Compound, Space group, System, Method, Remark, Result, measured
monoclinic HfZrSi2O8, C2/m, -, PBE+D3(BJ), -, lattice parameter a 14.34 angstrom; b-axis length 3.050 angstrom; cell length c 6.891 angstrom; mass density 5.006 g/cm3; mean nearest-neighbour (NN) spacing 1.788 angstrom; β (conventional cell) 92.75 °, -
monoclinic Zn4SSe3, Pm, -, DFT (r2SCAN), -, calculated band gap 1.94 eV, -
orthorhombic Rb2Fe2O3, Pnma, -, PBE+U, -, magnetic moment 0.00 μ_B/atom, -
trigonal Sn2S3Se, P3m1, +1% isotropic strain within the (0001) plane, PBE+D3(BJ), -, atomic volume 23.6 Å³/atom, -
monoclinic Pb4GeSn3, P2, +2% [001] uniaxial strain, DFT-PBEsol, -, atomic volume 36.2 Å³/atom, -
rhombohedral InGaAl2O6, R3, -, MACE-MPA-0 (machine-learned potential), without LO-TO splitting, maximum zone-center phonon frequency (no LO-TO splitting) 670 cm-1, -
BaPbTi2O6, Amm2, +1.5% biaxial strain in the (001) plane, SCAN, -, "calculated direct gap Eg,dir 2.774 eV", -
CdMg3O4, -, nanosheet, RPBE, -, electron band mass 0.51 m₀, -
VO2, I4/m, spins ferromagnetic, DFT-PBE, -, calculated band gap 0.00 eV, "VO2 (monoclinic, P21/c): optical gap = 0.62 eV (semiconducting phase, just below the 340 K transition, optical measurements)"
monoclinic Sc4N3F3, C2, -2% [100] uniaxial strain, DFT-PBE, -, directionally averaged hole effective mass (harmonic mean) 3.045 m₀, -
BaAlGeH, P3m1, -, PET-MAD-S 1.6 (machine-learned potential), without LO-TO splitting, maximum zone-center phonon frequency (no LO-TO splitting) 1313 cm-1, "highest zone-centre phonon = 1250 cm⁻¹ (powder, infrared and inelastic neutron scattering)"
rock-salt InSe, Fm-3m, -, PBE+D3(BJ), -, atomic volume 24.9 Å³/atom, -
Ba2ZrSnO6, P4/mmm, -, DFT-PBEsol, -, mass density 6.691 g/cm3; mean nearest-neighbour (NN) spacing 2.247 angstrom; lattice parameter a 5.870 angstrom; cell length c 4.182 angstrom; average Ba-site bond length (12 nearest neighbors) 2.942 angstrom, -
orthorhombic Rb2Ni3S4, Fmmm, -0.75% [010] uniaxial strain, DFT-PBEsol, doubtful, directionally averaged hole effective mass (harmonic mean) 1.998 m₀, -
SnS2, -, "nanosheet, in-plane εxx = εyy = +3%", DFT-PBEsol, -, electron band mass 0.39 m₀, -
monoclinic Ga2Al5As7, C2, -, DFT-PBEsol, -, shortest center-to-vertex distance in the Ga coordination polyhedron 2.466 angstrom; longest Ga–X distance (X = first-shell neighbor) 2.469 angstrom, -
tetragonal MoAl2, P4/mmm, +1.5% isotropic strain within the (001) plane, DFT (r2SCAN), without LO-TO splitting, maximum zone-center phonon frequency (no LO-TO splitting) 360 cm-1, -
Na2Bi2S3Se, Imm2, -0.8% uniaxial strain along [001], DFT-PBE, -, longest S–X distance (X = first-shell neighbor) 3.118 angstrom; mean transverse strain ε_trans 0.082 %, -
rhombohedral WTaS4, R3m, -, PBE+D3(BJ), -, atomic volume 17.9 Å³/atom, -
orthorhombic PbTiTe3, Amm2, -, DFT-PBE, -, heat of formation -0.31 eV/atom, -
CoZnO3, R-3, -0.5% uniaxial strain along [0001], DFT-PBEsol, -, magnetic moment 0.20 μ_B/atom, -
InFe2GaO5, C2/c, -, PBE+U, -, magnetic moment 0.89 μ_B/atom, -
trigonal HfTaAlC, P-3m1, +1.2% [0001] uniaxial strain, DFT-PBE, -, mean transverse strain ε_trans -0.279 %, -
SnPbSTe, R3m, -, hybrid DFT (HSE06), -, calculated band gap 1.01 eV, -
monoclinic Bi4AsO4I, C2/m, -, DFT-PBEsol, -, heat of formation -0.91 eV/atom, -
hexagonal TiGeC2, P63mc, "+1.6% biaxial strain parallel to (0001), zero out-of-plane strain", DFT (LDA), -, mean nearest-neighbour (NN) spacing 2.005 angstrom; shortest center-to-vertex distance in the C coordination polyhedron 1.998 angstrom; longest C–X distance (X = first-shell neighbor) 2.050 angstrom, -
tetragonal Cu2GaAlTe4, I-4, -, PET-MAD-S 1.6 (machine-learned potential), -, bulk modulus 52 GPa, -
TaMoN2, C2/m, -2.4% uniaxial strain along [010], PET-MAD-S 1.6 (machine-learned potential), -, strain-induced change in total energy 7.401 meV per atom; applied uniaxial stress (σ > 0 for tension) -9.602 GPa, -
monoclinic Mo4Te7S, Cm, +1.5% isotropic strain within the (001) plane, rev-vdW-DF2, -, lattice parameter a 29.02 angstrom; b-axis length 3.538 angstrom; cell length c 6.004 angstrom; mass density 7.221 g/cm3; mean nearest-neighbour (NN) spacing 2.651 angstrom; shortest center-to-vertex distance in the S coordination polyhedron 2.419 angstrom, -
monoclinic Sc4AlN5, C2/m, -1% isotropic strain within the (010) plane, DFT-PBE, -, lattice parameter a 10.30 angstrom; b-axis length 3.154 angstrom; cell length c 7.615 angstrom; mass density 4.256 g/cm3; mean nearest-neighbour (NN) spacing 2.175 angstrom; shortest center-to-vertex distance in the Sc coordination polyhedron 2.193 angstrom, -
cubic PdMg2, Fm-3m, -, DFT-PBEsol, -, atomic volume 20.5 Å³/atom, -
rhombohedral YGaN2, R-3m, -, PET-OMat-S (machine-learned potential), doubtful: the cell is unstable against strain in DFT, single-crystal elastic constant C11 286.2 GPa; single-crystal elastic constant C12 134.1 GPa; single-crystal elastic constant C13 87.23 GPa; single-crystal elastic constant C33 316.9 GPa; single-crystal elastic constant C44 51.28 GPa, -